At the rev-vdW-DF2 level, the Ta_Hf defect (site 1 of 3) in Hf5N4 [#166] (1 out of 20) (remark: doubtful: the average over energy may be far from the value at the Fermi level itself, and can even change the other way) shows a density of states within about 0.4 eV of the Fermi level of 0.417 states/eV per atom.

According to DFT (PBEsol), Hf5In [#123] has an energy of formation of -0.07 eV per atom.

At the DFT (r2SCAN) level, the (100) surface of V3Mo8 [#12] (t_film = 9.4 Å) shows a density of states within about 0.2 eV of the Fermi level of 0.765 states/eV per atom.

At the HISS level, the (001) surface of KAs [#19] (t_film = 11.5 Å) shows an ionization potential of 2.34 eV.

According to DFT (PBEsol), the (11-20) surface of LiRuO3 [R3c] (5.0 Å film) has a work function of 5.43 eV.

According to SCAN, a neutral S-on-Sb antisite in La3Sb2S [P-3m1] (24-atom cell) has a density of states within about 0.4 eV of the Fermi level of 0.369 states/eV per atom.

According to DFT (r2SCAN), the Ir_In defect in B1 indium phosphide (dopant: Ir, 6.25%) has a lattice constant a of 5.477 Å, a mean distance from the doped site to its 6 nearest neighbours of 2.422 Å and a change in volume per atom of -0.961 %.

According to PBEsol0, the neutral V_Se defect in ordered Mg0.5Cd0.5S0.75Se0.25 [#65] (supercell size: 32 atoms) has a theoretical widest gap near the Fermi level of 2.165 eV and a theoretical gap between filled and empty levels of 2.165 eV.

At the SevenNet-l3i5 (machine-learned potential) level, the Ge_Bi defect in NaBi2 [#227] (1 out of 16) shows a substitution energy of 0.15 eV.

At the hybrid DFT (HSE06) level, Ti3Sb [#221] shows a theoretical band gap of 0.00 eV. Experimentally, Ti3Sb (Pm-3n) has a band gap of 0 eV (a metal, no gap).

According to DFT (r2SCAN), the Mo_Nb defect (site 1 of 2) in Nb4B2SnAs [#187] (1 out of 16) has a lattice constant a of 3.344 Å, a lattice constant c of 12.89 Å, a mean distance from the doped site to its 3 nearest neighbours of 2.246 Å and a change in volume per atom of -0.530 %.

According to DFT (PBEsol), SrWO4 (strontium tungstate) [#13] has a volume of 13.7 Å³ per atom.

At the DFT (LDA) level, the (10-10) surface of MgCdZnS3 [#186] (t_film = 6.9 Å) shows an electron affinity of 4.08 eV.

According to hybrid DFT (HSE06), the (100) surface of BaGa [#139] (t_film = 7.3 Å) has a density of states within about 0.2 eV of the Fermi level of 0.827 states/eV per atom.

At the BEEF-vdW level, the Ga_In defect (site 2 of 4) in Ni6CuIn5 [#187] (1 out of 15) shows a substitution energy of -0.43 eV.

At the rMS-RPBEl level, a sheet of HfTiS2Se2 [Pm] (2 layers) (remark: doubtful: the gap is so narrow that the bands may be crossed or inverted) shows a theoretical smallest direct gap of 0.214 eV.

At the PBEsol+D3(BJ) level, the (11-20) surface of Cd3ZnS3Te [R3m] (4.1 Å film) shows a theoretical band gap of 0.68 eV.

At the DFT (PBEsol) level, Hf6Ta2C5N3 [Pm] shows a density of states within about 0.4 eV of the Fermi level of 0.267 states/eV per atom.

According to PBEsol+DMFT, the (010) surface of SrNiF4 [#36] (t_film = 21.5 Å) (remark: not the ground state) has a largest lasting moment of a d shell in the paramagnet of 1.931 μB and a largest instantaneous moment of a d shell of 1.949 μB.

At the LAK level, the neutral Ga_Sb defect (site 2 of 3) in ordered Ga0.8Al0.2As0.4Sb0.6 [#8] (30-atom supercell, elemental reference states) (remark: doubtful: it includes the strain energy of another functional's geometry) shows a defect formation energy of 1.43 eV.

At the DFT (r2SCAN) level, Ge substituting for C (next to 4 Si) in TiSi4C5 [Imm2] (1 in 25) shows a lattice constant a of 3.150 Å, a lattice constant b of 15.87 Å, a lattice constant c of 4.485 Å, a mean distance from the doped site to its 4 nearest neighbours of 2.224 Å and a change in volume per atom of 3.105 %.

According to vdW-DF2, Zr4Ni3PdBi4 [#42] (remark: doubtful: it includes the strain energy of another functional's geometry) has an energy of formation of -0.28 eV per atom.

According to HISS, the neutral V_La defect in LaAgCuGe2 [#119] (supercell size: 25 atoms) has a density of states within about 0.4 eV of the Fermi level of 0.259 states/eV per atom.

According to hybrid DFT (HSE06), the (100) surface of YNi2Sb2 [#129] (t_film = 8.7 Å) has a work function of 4.26 eV.